Simulation summary

Formula  Symmetry  Method  Remark  ΔEf [eV/atom]  measured
CrRh4  I4/mmm  LAK  -  0.10  -
Hg3Zn3Se5Te  P3m1  r2SCAN-L  -  -0.41  -
calcium pyroniobate (Ca2Nb2O7)  No. 12  SevenNet-0 (machine-learned potential)  -  -2.90  Ca2Nb2O7 (P21): formation enthalpy -3346 kJ/mol (298.15 K)
AsSCl  No. 11  rVV10  -  -0.53  -
Mg2CaI6  No. 12  vdW-DF3-opt1  doubtful: it includes the strain energy of another functional's geometry  -1.60  -
CaBiAlO4  No. 12  r2SCAN+D3(BJ)  doubtful: it includes the strain energy of another functional's geometry  -2.48  -
GaAlSe3  R32  PET-OMAD-S (machine-learned potential)  -  -0.59  -
Hf2MoPt  No. 225  DFT-r2SCAN  -  -0.70  -
NaAlAsH  No. 186  rSCAN  -  -0.56  -
Ga7PSb6  I-4m2  DFT-PBEsol  -  -0.13  -
LaPt2Cd2  No. 139  DFT-r2SCAN  -  -0.79  -
NiAu5Sn6  No. 148  PET-OMat-S (machine-learned potential)  -  -0.19  -
RhCu4  I4/mmm  PET-MAD-S 1.6 (machine-learned potential)  -  0.05  -
Sn3ZnSe4  No. 38  optB86b-vdW  doubtful: it includes the strain energy of another functional's geometry  -0.43  -
B2S2Te9  No. 5  DFT-PBEsol  doubtful: it includes the strain energy of another functional's geometry  0.27  -
NiPtO3  No. 148  DFT-PBEsol  -  -0.64  -
Y10BC  No. 12  SevenNet-l3i5 (machine-learned potential)  -  -0.09  -
VMn3Sn2C2  P3m1  DFT-PBEsol  -  -0.13  -
Au5In  P-6m2  DFT (LDA)  -  0.01  -
LiPbIrH6  No. 216  DFT-r2SCAN  -  -0.19  -
WRuIr2  No. 123  vdW-DF-cx  -  -0.27  -
ordered MoAs0.25P1.75  No. 156  DFT (LDA)  doubtful: it includes the strain energy of another functional's geometry  -0.52  -
Ni2Cu2Ge  No. 164  DFT (LDA)  doubtful: it includes the strain energy of another functional's geometry  0.00  -
CaMn2P2  No. 164  DFT-PBEsol  -  -0.72  -
LaPdGeO  No. 129  DFT-PBEsol  -  -1.55  -
ordered Hf0.5Zr0.5MoSi  No. 8  PET-MAD-S 1.6 (machine-learned potential)  -  -0.58  -
CdHg2Zn2Te5  Imm2  mBEEF  doubtful: it includes the strain energy of another functional's geometry  -0.40  -
Li2NbSbO6  No. 148  SevenNet-0 (machine-learned potential)  -  -2.09  -
LiNbOsSn  F-43m  RPA@r2SCAN  -  -0.37  -
Rb4HClBr2  No. 10  DFT-r2SCAN  -  -1.65  -
Ta2Pt2In  No. 139  DFT-PBEsol  -  -0.43  -
Ti3MoAl2C2  No. 156  PET-OMat-S (machine-learned potential)  -  -0.65  -